DFT results

Task: estimate the HSE03 result for a sheet of WSSe.
Answer: ionization potential 5.61 eV

Q: What does DFT-PBEsol give for Rb2K3Cl5 (space group C2/m) (+2.4% (010) biaxial strain)?
A: The longest distance from Rb to its first shell of neighbours is 3.443 Å and the strain normal to the (010) plane is -1.897 %.

Task: estimate the DFT-PBEsol result for a two-dimensional (2D) nanosheet of Sb2STe2 (both in-plane lattice constants changed by +1.5%).
Answer: mean distance to the nearest neighbour 2.899 Å, height between the outermost atoms 6.982 Å, shortest distance from Sb to its first shell of neighbours 2.699 Å and longest distance from Sb to its first shell of neighbours 3.137 Å

Q: What does GW (G₀W₀@PBE) give for Mg2SSe (space group P-4m2) (+0.8% [001] uniaxial strain)?
A: The calculated band gap is 4.26 eV.

Task: estimate the PET-OMat-S (machine-learned potential) result for HfAuGa (space group P-6m2) (+4.5% (0001) biaxial strain) (remark: doubtful).
Answer: volume 18.7 Å³ per atom

Task: estimate the Stillinger-Weber (force field) result for Cd2Zn6S5Se3 (space group P3m1).
Answer: volume 22.0 Å³ per atom

Q: What does WC give for CoMn (space group Pm-3m)?
A: The density of states within about 0.2 eV of the Fermi level is 0.890 states/eV per atom, the spin polarisation near the Fermi level is 82.19 % and the largest spin moment on one atom is 2.772 μB.

Task: estimate the DFT-PBEsol result for HfZrMo2N4 (space group Pmm2) (+1% biaxial strain in the (001) plane).
Answer: calculated band gap 0.00 eV

Q: What does DFT (LDA) give for PdS2 (space group P63/mmc) (remark: doubtful)?
A: The density of states within about 0.2 eV of the Fermi level is 0.300 states/eV per atom.

Task: estimate the DFT-PBE result for AgO (space group P42/mmc) (+1.6% (001) biaxial strain) (remark: without LO-TO splitting).
Answer: top optical phonon 440 cm⁻¹

Q: What does DFT-PBEsol give for Co2C (space group Pnnm)?
A: The density of states within about 0.2 eV of the Fermi level is 0.921 states/eV per atom.

Q: What does rev-vdW-DF2 give for GeSi2C2Sn (space group P3m1)?
A: The lattice constant a is 3.098 Å, the lattice constant c is 21.91 Å, the density is 4.951 g/cm³ and the mean distance to the nearest neighbour is 2.059 Å.

Q: What does DFT-r2SCAN give for AuCu3Sn4 (space group C2)?
A: The energy of formation is -0.03 eV per atom.

Task: estimate the rev-vdW-DF2 result for Re2N3F3 (space group C2) (+0.75% [001] uniaxial strain) (remark: doubtful).
Answer: density of states within about 0.2 eV of the Fermi level 0.125 states/eV per atom

Task: estimate the HSE03 result for Ba2TiZrO6 (space group P4/mmm).
Answer: calculated smallest direct gap 3.116 eV

Q: What does DFT-r2SCAN give for SiC (space group Cm)?
A: The volume is 11.0 Å³ per atom.
Experiment gives SiC (R3m) a volume of 10.33 Å³/atom (diffraction).

Q: What does DFT (LDA) give for InGaSb2 (space group P3m1)?
A: The volume is 30.8 Å³ per atom.

Task: estimate the DFT-PBE result for Cu3TaAs2I2 (space group Cmm2) (under 6 GPa pressure) (remark: doubtful: the gap is so narrow that the bands may be crossed or inverted).
Answer: calculated smallest direct gap 0.567 eV

Task: estimate the DFT (LDA) result for L12 FePt3 (remark: not the ground state).
Answer: net moment 1.02 μB per atom
Measurements on FePt3 (disordered, Fm-3m) find a saturation moment per atom of 1 μB (disordered by plastic deformation, 24.9 at.% Fe).

Task: estimate the DFT-PBE result for FeNiB (space group Ima2) (+2.4% (001) biaxial strain).
Answer: net moment 0.84 μB per atom

Task: estimate the SevenNet-0+D3(BJ) (machine-learned potential) result for Al2AsPO8 (space group P222) (-2.4% (100) biaxial strain).
Answer: volume 13.7 Å³ per atom

Task: estimate the DFT-r2SCAN result for Ge3As4 (space group P31c).
Answer: volume 25.1 Å³ per atom

Q: What does PET-OMat-S (machine-learned potential) give for GaAl2N2Sb (space group P21)?
A: The lowest optical phonon at the zone centre (negative if imaginary) is 96.86 cm⁻¹.

Q: What does DFT-PBEsol give for SnGeSiSe6 (space group P2) (+1.6% biaxial strain in the (100) plane, other dimensions held)?
A: The mean distance to the nearest neighbour is 2.364 Å, the shortest distance from Ge to its first shell of neighbours is 2.390 Å and the longest distance from Ge to its first shell of neighbours is 2.436 Å.

Task: estimate the DFT-PBE result for CaFe4B4 (space group P42/n).
Answer: lattice constant a 6.949 Å and lattice constant c 3.841 Å

Task: estimate the SevenNet-0 (machine-learned potential) result for forsterite (Mg2SiO4) (uniaxial [100] strain of +1.6%, laterally clamped).
Answer: energy relative to the unstrained cell 1.433 meV/atom and uniaxial stress, positive in tension 2.658 GPa

Task: estimate the HSE06@PBE result for Ba3ZnP2Te (space group P4/mmm).
Answer: calculated band gap 0.89 eV

Q: What does MS2 give for a sheet of HfZrS4 (+3% biaxial strain in its plane)?
A: The electron affinity is 5.04 eV.

Q: What does DFT (LDA) give for CsLaTi2S6 (space group P-6m2) (at 1.5 GPa)?
A: The density of states within about 0.2 eV of the Fermi level is 0.292 states/eV per atom.

Q: What does RPBE give for HfTa3C4 (space group Pm-3m)?
A: The density of states within about 0.2 eV of the Fermi level is 0.291 states/eV per atom.

Q: What does SCAN give for CuGaO2 (space group R-3m) (at the lattice parameters of CuAlO2) (remark: doubtful)?
A: The hole mass (harmonic mean over directions) is 0.989 m_e.

Q: What does DFT-PBEsol give for PbHfO2S (space group P4/mmm) (under 2.5 GPa pressure)?
A: The lattice constant a is 4.076 Å, the lattice constant c is 5.066 Å, the density is 8.874 g/cm³, the mean distance to the nearest neighbour is 2.306 Å, the shortest distance from O to its first shell of neighbours is 2.038 Å and the longest distance from O to its first shell of neighbours is 2.038 Å.